First-principles data

Q: What does DFT (r2SCAN) give for TiRuPtAl [F-43m]?
A: The cell volume per atom is 14.4 Å3/atom.

Task: estimate the hybrid DFT (HSE06) result for B2CSe [I-42d] (remark: doubtful: it includes the strain energy of another functional's geometry).
Answer: E_form 0.03 eV atom⁻¹

Task: estimate the DFT-PBEsol result for LiBiOSe [No. 129] (-0.75% biaxial strain parallel to (001)).
Answer: calculated band gap 1.24 eV

Task: estimate the PET-MAD-S 1.6 (machine-learned potential) result for YTiN2 [No. 166].
Answer: min. optical phonon freq. at Γ (imag. as negative) 179.7 cm⁻¹

Q: What does hybrid DFT (HSE06) give for TiSe2 [Fd-3m] (on the lattice of TiS2) (remark: without LO-TO splitting)?
A: The highest optical phonon frequency at Γ is 356 cm⁻¹.

Task: estimate the PET-OMat-S (machine-learned potential) result for Pb5S2Se3 [No. 71].
Answer: cell volume per atom 28.8 Å3/atom

Q: What does rMS-RPBEl give for RbCsHgTe [No. 216] (remark: doubtful)?
A: The hole effective mass (harmonic mean over directions) is 1.321 m0.

Task: estimate the DFT (r2SCAN) result for HfTaCd [P4/nmm] (on the lattice of HfTaAg).
Answer: mean nearest-neighbour distance 2.861 Å and mean distance between the cadmium site and the 14 closest atoms 3.119 Å

Q: What does DFT (r2SCAN) give for Ga2Al5As2Sb5 [No. 160] (uniaxially strained by +2.4% along [0001], zero transverse strain)?
A: The strain energy Es is 5.804 meV atom⁻¹ and the uniaxial stress σ (positive in tension) is 2.783 GPa.

Task: estimate the PET-MAD-S 1.6 (machine-learned potential) result for Nb4Co3Ir [I4/mmm] (-4.5% uniaxial strain along [110], other dimensions held) (remark: without LO-TO splitting).
Answer: highest optical phonon frequency at Γ 309 cm⁻¹

Q: What does SevenNet-l3i5 (machine-learned potential) give for Ti4GaC2Se [No. 187]?
A: The C44 is 74.35 GPa, the ν (Hill average) is 0.272, the speed of sound (longitudinal, polycrystalline) is 6.602 km/s, the transverse elastic wave velocity in the polycrystal is 3.693 km/s and the Debye temperature from elastic constants is 511.8 K.

Task: estimate the r2SCAN0 result for Ca3SiO [No. 74].
Answer: calculated band gap 1.32 eV
As measured, it has a band gap of 0.87 eV (powder, diffuse reflectance).